DFT results

PET-OMAD-S (machine-learned potential) run on tetragonal Zn2AsH [P4/mmm, #123] finished: K0 = 84 GPa
PBEsol run on orthorhombic Pb2GeSiO8 [Cmm2, #35] finished: K0 = 178 GPa
PBE run on platinum (Pt) finished: K0 = 249 GPa [experiment: bulk modulus 279 GPa]
PET-MAD-S 1.6 (machine-learned potential) run on trigonal ordered Si0.5Ge0.5 [P3m1, #156] finished: K0 = 78 GPa
EAM (force field) run on FePd [P63/mmc] finished: K0 = 160 GPa
MACE-MPA-0 (machine-learned potential) run on orthorhombic TiPtSi2 [Pmn2_1, #31] finished: K0 = 147 GPa
PET-OMat-S (machine-learned potential) run on monoclinic Mn2GeMoO7 [Cm, #8] finished: K0 = 96 GPa
PET-OMat-S (machine-learned potential) run on orthorhombic ordered Mo0.5W0.5N [Pmm2, #25] finished: K0 = 353 GPa
MACE-MPA-0 (machine-learned potential) run on monoclinic SnVSe4 [Pc, #7] finished: K0 = 30 GPa
Stillinger-Weber (force field) run on Zn4HgS5 [I-4m2] finished: K0 = 75 GPa
PBE+D3 run on AuSbSSe [R3m] finished: K0 = 46 GPa
MACE-MPA-0 (machine-learned potential) run on PtCoSi [Pm] finished: K0 = 202 GPa
LDA run on NiTe2 [P63/mmc] finished: K0 = 49 GPa [experiment: NiTe2 (P-3m1): bulk modulus 53.3 GPa (synchrotron powder XRD at room temperature)]
MEAM (force field) run on monoclinic Ni3Cu4 [C2/m, #12] finished: K0 = 162 GPa
PBE+D3(BJ) run on MgS [F-43m] finished: K0 = 61 GPa [experiment: MgS (Fm-3m): bulk modulus 78.9 GPa]
GFN1-xTB (tight binding) run on orthorhombic TaSi3Ge4 [Amm2, #38] finished: K0 = 77 GPa
PET-OMat-S (machine-learned potential) run on tetragonal YScGe [I4/mmm, #139] finished: K0 = 67 GPa
PET-MAD-S 1.6 (machine-learned potential) run on W2Mo2Ge3Si5 [Pm] finished: K0 = 186 GPa
PET-OMat-S (machine-learned potential) run on ZnSiO3 [R3c] finished: K0 = 230 GPa [experiment: ZnSiO3 (ilmenite): bulk modulus 216 GPa (K' assumed 4, static compression XRD)]
MACE-MPA-0 (machine-learned potential) run on monoclinic SnGe2S3 [C2/m, #12] finished: K0 = 54 GPa
MACE-MPA-0 (machine-learned potential) run on In2GaAlO4 [P-6m2] finished: K0 = 131 GPa
optB88-vdW run on PbZrO3 [Pm-3m], on the lattice of PbTiO3 finished: K0 = 315 GPa [experiment: unstrained PbZrO3 (Pbam): bulk modulus 102 GPa]
PBEsol run on fluorite-type lanthanum dihydride finished: K0 = 67 GPa [experiment: bulk modulus 66.7 GPa (at room temperature, by high-pressure x-ray diffraction)]
PET-OMat-S (machine-learned potential) run on tetragonal TlGa2P3 [I-4m2, #119], keeping the TlIn2P3 lattice finished: K0 = 27 GPa